DFT results

* Ba2AlBiO6 (Fm-3m): DFT (PBEsol) formation energy -2.36 eV/atom
* ordered ZnSe$_{0.5}$Te$_{0.5}$ (Cm, No. 8), (010) facet, 8.3 Å slab: hybrid DFT (HSE06) ionization potential 6.01 eV
* KAuC$_2$ (P4/mmm, No. 123), Hg at the Au position (Hg$_{Au}$), 1-in-8 replacement: DFT (r2SCAN) lattice constant a 4.232 Å, lattice constant c 5.192 Å, mean distance from the doped site to its 2 nearest neighbours 1.989 Å, change in volume per atom -0.950 %
* ordered In$_{0.2}$Ga$_{0.8}$P$_{0.4}$Sb$_{0.6}$ (R3m, No. 160), neutral Ga vacancy (V$_{Ga}$) (site 1 of 4), pure-element reservoirs, 30-atom supercell: PET-MAD-S 1.6 (machine-learned potential) formation energy 2.22 eV
* Pb$_6$Se$_5$ (C2/m, No. 12), (010) facet, 19.0 Å slab: DFT (r2SCAN) calculated band gap 0.00 eV
* Ta$_3$TiC$_3$Si (Cm, No. 8), neutral C vacancy (V$_{C}$) (next to 3 Ta and 2 Ti), pure-element reservoirs, 24-atom supercell: DFT (PBEsol) formation energy 1.43 eV
* layered hexagonal MgMoN$_2$, Se at the N position (Se$_{N}$), 1-in-16 replacement: DFT (r2SCAN) lattice constant a 2.955 Å, lattice constant c 10.78 Å, mean distance from the doped site to its 6 nearest neighbours 2.373 Å, change in volume per atom 5.606 %
* calcite-type FeBO$_3$: PBEsol+U largest spin moment on one atom 3.946 μB [measured: ordered moment 4.7 μB (for Fe, at 77 K)]